Computed values

1. VSe (space group #194), under uniaxial strain of +1% in the [0001] direction: DFT-PBEsol (remark: not the ground state) volume 17 Å³/atom; vs measured: unstrained VSe (P63/mmc): volume = 16.59 Å³/atom (diffraction)
2. Al₂Te₃ (space group #109): DFT-r2SCAN volume 36 Å³/atom
3. Sc₃SbTe₂ (space group #71): HISS+SOC volume 25 Å³/atom
4. Sc₂Ni₈AlIn (space group #71): DFT-PBEsol volume 14 Å³/atom
5. h-ZrRuP (space group #189): r2SCAN+rVV10 volume 15 Å³/atom
6. ZnSnSb2 (space group I-42d), -3% uniaxial strain along [110]: DFT-HSE06 volume 31 Å³/atom
7. Ti4AlSb (space group P-1): PET-OMAD-S (machine-learned potential) volume 17 Å³/atom
8. BaIn₂P₂ (space group #194): PET-OMat-S (machine-learned potential) volume 29 Å³/atom; vs measured: BaIn2P2 (P21/m): volume = 26.92 Å³/atom (90 K, diffraction)
9. Ta3Mn3Ir3Al2Tl (space group Imm2), -0.75% biaxial strain in the (001) plane: r2SCAN+rVV10+SOC volume 14 Å³/atom
10. Ba4Zn5Bi (space group C2/m): PET-MAD-S 1.6 (machine-learned potential) volume 31 Å³/atom
11. BaNiSn₂Ge (space group #107): MACE-MPA-0 (machine-learned potential) volume 25 Å³/atom
12. ordered Zn₀.₂Cd₀.₈Se (space group #160): DFT-r2SCAN volume 28 Å³/atom
13. ordered Sn₀.₅Ge₂.₅C (space group #160): DFT-PBEsol volume 19 Å³/atom
14. Na2LiTlI4 (space group Cmmm), +1% biaxial strain in the (010) plane: DFT (LDA) volume 32 Å³/atom
15. Na₂Li₂SnO₄ (space group #12), under uniaxial strain of -1.5% in the [100] direction: SevenNet-0 (machine-learned potential) volume 12 Å³/atom
16. Ca₂HfZrSbP₃ (space group #6), at 4 GPa: DFT-r2SCAN volume 22 Å³/atom